| formula | symmetry | case | functional | remark | theoretical smallest direct gap [eV] | experiment |
|---|---|---|---|---|---|---|
| ordered GeS1.75Se0.25 | P3m1 | biaxial ε_∥ = +3%, (0001) plane | HSE | - | 1.334 | - |
| ordered ZnGa0.5Al1.5O4 | Cm | - | PBE0@PBE | - | 4.816 | - |
| Ca3NAs | Pm-3m | on the lattice of Ca3NP | HSE06@PBE | - | 1.765 | - |
| double perovskite AgCs2F6In | Fm-3m | [001] axis strained uniaxially by -3% | HSE06@PBE | - | 3.893 | - |
| O5WZr | Pm | - | PBE0@PBE | - | 3.307 | - |
| O5SbTa | Pm | under an applied pressure of 12 GPa | HSE06@PBE | - | 5.305 | - |
| cubic perovskite BaO3Zr | - | +1.5% (001) biaxial strain, out-of-plane dimension fixed | PBE0 | - | 5.615 | unstrained BaO3Zr (cubic perovskite, Pm-3m): smallest direct gap 5.3 eV (Gamma-Gamma) |
| cubic F2Sr | - | +1.6% (110) biaxial strain, out-of-plane dimension fixed | HSE06@PBE | - | 8.985 | - |
| BaSrZr2O6 | Cmcm | -0.8% biaxial strain in the (001) plane | HSE06@PBE | - | 5.259 | - |
| Al2As3Ga4P3 | P3m1 | lattice fixed to that of In4Al2P3As3 | PBEsol0 | - | 1.265 | - |
| pyrargyrite Ag3S3Sb | - | under an applied pressure of 0.5 GPa | GGA-PBE | - | 1.440 | - |
| ZrS2 | - | sheet | PW91 | - | 1.684 | - |
| ordered Sn0.125Si0.375Ge0.5 | I-42m | +2.4% shear deformation between [001] and [110] | HSE06@PBE | - | 0.966 | - |
| ordered Mg0.5Zn0.5O | R-3m | [0001] axis strained uniaxially by -2% | HSE06@PBE | - | 4.934 | Mg0.5Zn0.5O (alloy, P63mc): band gap 4.5 eV (film) |
| GeS2 | - | sheet | GGA-PBEsol | - | 1.514 | - |
| AgNaO2 | C2/m | - | WC | - | 1.093 | - |
| Mg2Hg2SeTe3 | Cm | - | GGA-PBE | - | 0.259 | - |
| BiF6Na | Fm-3m | - | HSE | - | 4.969 | - |
| chalcopyrite CuGaTe2 | - | biaxial ε_∥ = +0.8%, (001) plane | GGA-PBE | doubtful: the gap is so narrow that the bands may be crossed or inverted | 0.121 | unstrained CuGaTe2 (chalcopyrite, I-42d): band gap 1.23 eV |
| ordered Al0.75In0.25P | P-43m | biaxial ε_∥ = +0.5%, (001) plane | B3LYP | - | 3.092 | - |
| AlBN2 | P-4m2 | -1.2% biaxial strain in the (001) plane | HSE06@PBE | - | 4.576 | - |
| In5Al2GaSe8 | C2 | on the lattice of In5Al2GaTe8 | mBJ | - | 0.923 | - |
| ordered In0.5Al0.5P | P-4m2 | - | GGA-PBEsol | - | 1.658 | In0.5Al0.5P (zincblende random alloy, F-43m): smallest direct gap 2.6 eV (film, low-temperature optical absorption) |
| α-CsI3Sn | - | +2.4% axial strain along [111] at fixed cross-section | WC | - | 0.249 | - |